DFT results

MnCoNi2 (space group Pmmm), +1.5% biaxial strain in the (001) plane, other dimensions held | r2SCAN+rVV10 | N(E) within ~0.4 eV of EF 0.871 states/eV per atom | maximum spin magnetic moment on a single atom 3.569 μ_B
ordered CoPTe0.625Se0.375 (space group P1, no. 1), -2% (001) biaxial strain | HSE06 hybrid DFT | cell volume per atom 15.4 Å³/atom
Lu4Co2NiZn (space group R-3m, no. 166), same cell size and shape as Sc4Co2NiZn | GGA-PBEsol | B0 165 GPa
Bi4P2Se3 (space group P-3m1, no. 164) | GLLB-SC | harmonic average of the effective mass of holes over crystal directions 0.367 m₀
K2AgAuCl5F (space group Fmm2, no. 42) | GGA-PBEsol | cell volume per atom 25.2 Å³/atom
CrMg2AuN (space group P4/mmm, no. 123) | GGA-PBEsol (remark: not the ground state) | formation enthalpy -0.46 eV/atom
TaNb6 (space group I4/mmm, no. 139), +2.4% (001) biaxial strain | GGA-PBEsol (remark: doubtful) | ΔE vs. the undeformed cell 12.51 meV per atom
HfTi3Se8 (space group C2/m) | MACE-MPA-0 (machine-learned potential) | formation enthalpy -1.02 eV/atom
SrLaNaSTe2 (space group Cmcm, no. 63) | r2SCAN meta-GGA | cell volume per atom 31.2 Å³/atom
Cs2NaRhF6 (space group Fm-3m) | MS2 | cell volume per atom 17.0 Å³/atom
UCu2As2 (space group P-3m1) | r2SCAN meta-GGA | cell volume per atom 18.7 Å³/atom
In2S2Se (space group R-3m) | rev-vdW-DF2 | computed E_gap 0.16 eV
Cu2Sb-type manganese aluminum germanide (space group P4/nmm, no. 129) | GGA-PBEsol | N(E) within ~0.2 eV of EF 0.570 states/eV per atom | spin polarization near EF -45.94 % | maximum spin magnetic moment on a single atom 1.803 μ_B; vs lab value: ordered moment = 1.4 μB (powder, for Mn, neutron diffraction)
Ag2InGa4 (space group C2/m, no. 12) | PET-MAD-S 1.6 (machine-learned potential) (remark: without LO-TO splitting) | highest Γ-point phonon frequency 210 cm-1
NaErTe2 (space group R-3m, no. 166) | r2SCAN meta-GGA | isotropic shear modulus μ (Hill approximation) 20.07 GPa | Young's modulus E in the Hill approximation 49.79 GPa | elastic constant C11 68.33 GPa | elastic constant C12 17.14 GPa | elastic constant C13 18.85 GPa | elastic constant C33 45.46 GPa
C6H8Cl2N2Ni (space group P2/c) | HSE06 hybrid DFT | computed E_gap 3.68 eV
Ti4Ir2Co4NiPtAl4 (space group I-42m), -2% uniaxial strain along [001] | r2SCAN meta-GGA | N(E) within ~0.4 eV of EF 0.333 states/eV per atom | spin polarization near EF 69.16 % | maximum spin magnetic moment on a single atom 1.456 μ_B | ΔE vs. the undeformed cell 3.460 meV per atom | uniaxial stress (tension positive) -4.091 GPa
Mn2Fe3Ni2 (space group I4mm, no. 107) | PET-OMat-S (machine-learned potential) | formation enthalpy 0.00 eV/atom
MnAg4Sn (space group R3m, no. 160) | PBEsol+DMFT | computed E_gap 0.00 eV
antimony selenobromide (space group P3m1, no. 156), P3m1 chemical order, 25% hetero-pairs | PET-OMat-S (machine-learned potential) (remark: doubtful: it includes the strain energy of another functional's geometry) | formation enthalpy -0.33 eV/atom
Rb2KCu3Bi2 (space group R-3m) | MACE-MPA-0 (machine-learned potential) | isotropic shear modulus μ (Hill approximation) 6.28 GPa | Young's modulus E in the Hill approximation 17.00 GPa | elastic constant C11 30.17 GPa | elastic constant C12 13.07 GPa | elastic constant C13 13.56 GPa | elastic constant C33 34.26 GPa
cadmium titanium oxide (space group I4/mcm, no. 140) | TASK (remark: doubtful) | electron effective mass 0.82 m₀
ordered Zr0.5Ti0.5TaN2 (space group Pmm2, no. 25), +1% (001) biaxial strain | r2SCAN meta-GGA | N(E) within ~0.2 eV of EF 0.344 states/eV per atom | ΔE vs. the undeformed cell 4.271 meV per atom | average in-plane normal stress (+ tensile, − compressive) 6.450 GPa
Ca2LaYIn4Si4 (space group C2/m, no. 12) | WC (remark: doubtful: it includes the strain energy of another functional's geometry) | formation enthalpy -0.36 eV/atom
In3AlNSb3 (space group P3m1, no. 156) | r2SCAN meta-GGA | Debye temperature ΘD from the average sound velocity 178.8 K
Ga3Al3P4As2 (space group P3m1, no. 156) | PBEsol+SOC | B0 80 GPa
LiNbO3-type ZnSnO3 (space group R3c) | SevenNet-0 (machine-learned potential) | isotropic shear modulus μ (Hill approximation) 64.99 GPa | Young's modulus E in the Hill approximation 172.8 GPa | elastic constant C11 281.4 GPa | elastic constant C12 144.5 GPa | elastic constant C13 116.3 GPa | elastic constant C33 223.7 GPa
Pb2TiSnO6 (space group P4/mmm) | vdW-DF-C09 (remark: doubtful) | electron effective mass 0.71 m₀
Ti3Ge2SiN8 (space group R3m, no. 160), same cell size and shape as Sn3Ge2SiN8 | BEEF-vdW | computed E_gap 0.00 eV
NbWS3Se (space group P3m1) | r2SCAN+D3(BJ) | B0 57 GPa
strontium hexafluorotitanate (space group Fm-3m, no. 225) | TASK | computed minimum direct band gap 6.165 eV
HfPt2Se4Te2 (space group Cm, no. 8), +1% (001) biaxial strain | DFT-LDA | N(E) within ~0.2 eV of EF 0.199 states/eV per atom